monoclinic ordered Sn0.625Si0.375 (#8)
functional: r²SCAN
unit cell dimension a: 16.14 angstrom
length of lattice vector b: 4.329 angstrom
lattice parameter c: 7.510 angstrom
crystallographic density Dx: 4.838 g cm⁻³
average nearest-neighbour interatomic distance: 2.632 angstrom
conventional unit cell angle β: 117.6 deg

orthorhombic Fe2Sr3O5 (#71)
functional: HSEsol
maximum local spin moment: 3.351 μB
measured: ordered moment 2.76 μB (for Fe, at 1.4 K, by neutron diffraction, on a powder)

rhombohedral Ta2LiRbO6 (#155)
functional: GGA-PBEsol
calculated lowest direct bandgap: 2.300 eV

monoclinic NbScSr4O8 (#12)
functional: GGA-PBE
remark: doubtful
hole effective mass mh* harmonically averaged over directions: 1.822 m0